First-principles data

## Ni1 Ru1 Si1 (P3m1), Pt substituting for Ru (Pt_{Ru}) (next to 5 Ni, 3 Ru and 6 Si), doped with 16.7% platinum
HISS results
D(E) averaged from about 0.4 eV below to about 0.4 eV above EF: 0.330 states/eV per atom

## Au3 Ba4 (C2/m)
r²SCAN results
mean atomic volume: 42.4 Å3/atom

## lithium oxide (Li2O) (P42/mnm), (001) surface plane, 4.6 Å slab
rev-vdW-DF2 results
ionization potential: 4.90 eV

## Mo2 S3 Te1 (Pmc21)
rVV10 results
formation energy: -0.75 eV/atom

## Cu1 Ni5 (P-6m2), (11-20) surface plane, 7.4 Å slab
r²SCAN results
electron work function: 4.25 eV

## Cl5 Cs3 Mn1 (I4/mcm), neutral Cl monovacancy (V_{Cl}) (next to 6 Cs), 36-atom host supercell
GGA-PBEsol results
net spin magnetization integrated over the cell: 19 μB
largest atomic spin magnetic moment: 4.054 μB

## Al2 Ti1 (Pmmn)
r2SCAN+rVV10 results
D(E) averaged from about 0.2 eV below to about 0.2 eV above EF: 0.635 states/eV per atom

## Ba1 Ca6 (R-3), (10-10) surface plane, 9.5 Å slab
r²SCAN results
remark: doubtful: it includes the strain energy of another functional's geometry
surface energy per unit area: 0.49 J/m^2

## Pt3 S2 Se6 V1, isolated sheet
GGA-PBEsol results
ionization potential: 4.97 eV

## CeAgAs2 (P4/nmm)
HSE03 results
magnetic moment: 0.21 μB/atom
measured: CeAgAs2 (orthorhombic ordered variant of HfCuSi2 type, Pbcm): saturation moment per atom = 0.3 μB (single crystal, in a saturating field, 2 K, isothermal magnetisation)

## Cu2 Ga4 Ni1 Sr1 (R-3m), Pd substituting for Ni (Pd_{Ni}), 1/4 substitution
SG4 results
D(E) averaged from about 0.4 eV below to about 0.4 eV above EF: 0.361 states/eV per atom

## Ba2 Ga1 Pd1 Rh1 (P4/nmm), (101) surface plane, 8.5 Å slab
vdW-DF2 results
D(E) averaged from about 0.2 eV below to about 0.2 eV above EF: 0.610 states/eV per atom